Experimentally, NaNbO3 (Pbcm) has a volume of 11.89 Å³/atom (diffraction). NaNbO₃ (Pnma, no. 62) was studied in DFT-r2SCAN, where its mean atomic volume equals 12 Å^3/atom.